DFT results

scandium aluminate [R3m, #160], (11$\bar{2}$0) slab, slab thickness = 8.0 Å
functional: PBEsol
IP: 6.4 eV

TaNbRu2 [P4/mmm], (110) surface, 8.7 Å film
functional: PBEsol
E$_{vac}$ − E$_{F}$: 4.9 eV

sodium nitrite [Imm2, #44], (100) slab, slab thickness = 5.3 Å
functional: HSE06@PBE
calculated electronic band gap: 4.3 eV
measured: bulk NaNO2 (Imm2): optical gap = 3.22 eV (77 K, optical absorption onset)

Ga$_{2}$TeSe, atomically thin sheet
functional: LDA
remark: doubtful
CBM depth below vacuum: 3.9 eV

WNbS$_{2}$Se$_{2}$ [Pm, #6], phosphorus at the sulfur position (site 1 of 4), 12.5% P substitution
functional: r2SCAN+D3(BJ)
cell length a: 5.762 Å
unit-cell parameter b: 3.322 Å
cell parameter along the c axis: 12.53 Å
average distance from the dopant site to its 3 nearest neighbors: 2.427 Å
per-atom volume change ΔV/V$_{0}$: -0.188 %

InTiO$_{3}$ [R3c, #161]
functional: RPBE
remark: doubtful: it includes the strain energy of another functional's geometry
ΔE$_{mix}$ vs. R$\bar{3}$c In$_{2}$O$_{3}$ and R$\bar{3}$c Ti$_{2}$O$_{3}$: 59.20 meV atom⁻¹

lacunar spinel GaV$_{4}$S$_{8}$ [F$\bar{4}$3m, #216], (001) slab, slab thickness = 9.6 Å
functional: PBEsol
specific surface energy: 0.4 J/m2

NbWTe4 [Cm], 2D sheet, 1 ML
functional: vdW-DF-C09
E$_{vac}$ − E$_{F}$: 5.1 eV

Pt$_{2}$GeSi [Pmma, #51], (100) slab, slab thickness = 5.0 Å
functional: PET-OMAD-S (machine-learned potential)
specific surface energy: 0.7 J/m2

Sb4Se3Te3 [C2/m]
functional: PBEsol
cell length a: 20.03 Å
unit-cell parameter b: 4.139 Å
cell parameter along the c axis: 7.120 Å
ρ$_{calc}$: 6.258 g/cm³
mean distance to the closest neighbouring atom: 2.871 Å
β (conventional cell): 95.67 °

AgRbF$_{3}$ [I4/mcm, #140], barium at the rubidium position, 1 in every 6 substituted
functional: PBEsol
DOS within ~0.4 eV of E$_{F}$: 0.297 states/eV per atom

AlGa$_{3}$In$_{2}$Sb$_{5}$As [Cm, #8]
functional: MACE-MPA-0+D3(BJ) (machine-learned potential)
polycrystalline P-wave velocity: 3.956 km/s
transverse sound velocity v$_{t}$ of the polycrystalline aggregate: 2.097 km/s
Debye temperature Θ$_{D}$ from the average sound velocity: 225.6 K